| compound | space group | case | method | remark | result | lab value |
|---|---|---|---|---|---|---|
| SnSeTe | P6₃mc | under an applied pressure of 1 GPa | LAK | - | density of states within about 0.2 eV of the Fermi level 0.498 states/eV per atom | - |
| InGaO₃ | Pm-3m | - | PBE | doubtful | density of states within about 0.2 eV of the Fermi level 0.373 states/eV per atom | - |
| HfZr₃CN₃ | R3m | (0001) biaxial strain, ε = +2.4% | PBE | - | density of states within about 0.2 eV of the Fermi level 0.322 states/eV per atom; energy relative to the unstrained cell 19.96 meV/atom; mean in-plane stress, positive in tension 10.66 GPa | - |
| PbFe₂SnO₆ | P4/mmm | under an applied pressure of 6 GPa | PBEsol | - | density of states within about 0.2 eV of the Fermi level 0.439 states/eV per atom; largest spin moment on one atom 2.661 μB | - |
| CuIn4 | I4/mmm | -3% uniaxial strain along [100] | RPBE | - | density of states within about 0.2 eV of the Fermi level 0.411 states/eV per atom | - |
| Ni₂MnIn | Fm-3m | - | optB86b-vdW | - | density of states within about 0.2 eV of the Fermi level 0.690 states/eV per atom; mean Fermi velocity 4.626 10⁵ m/s; spin polarisation near the Fermi level -33.81 %; largest spin moment on one atom 3.512 μB | ordered moment 3.7 μB (for Mn, 15 K, XMCD) |
| WSiC₂ | P6₃mc | (0001) biaxial strain, ε = -1% | PBE | - | density of states within about 0.2 eV of the Fermi level 0.387 states/eV per atom; energy relative to the unstrained cell 3.729 meV/atom; mean in-plane stress, positive in tension -5.091 GPa | - |
| Cr₂ZrCN₂ | I4mm | - | r2SCAN+rVV10 | - | density of states within about 0.2 eV of the Fermi level 0.388 states/eV per atom; spin polarisation near the Fermi level 65.42 %; largest spin moment on one atom 2.843 μB | - |
| TiZr2WSi4 | Pmm2 | - | revPBE | - | density of states within about 0.2 eV of the Fermi level 0.454 states/eV per atom | - |
| ZrMoRu₂N₂ | P4mm | under an applied pressure of 8 GPa | PBEsol | - | density of states within about 0.2 eV of the Fermi level 0.757 states/eV per atom | - |
| ScFeGe | P-62m | - | PBEsol | - | density of states within about 0.2 eV of the Fermi level 1.074 states/eV per atom; spin polarisation near the Fermi level -52.09 %; largest spin moment on one atom 1.668 μB | ordered moment 0.53 μB (hexagonal Fe2P-type, single crystal, for Fe, 4 K, single-crystal neutron diffraction) |
| TiW | Cmmm | (010) biaxial strain, ε = +1.6% | WC | - | density of states within about 0.2 eV of the Fermi level 1.459 states/eV per atom; mean Fermi velocity 3.843 10⁵ m/s | - |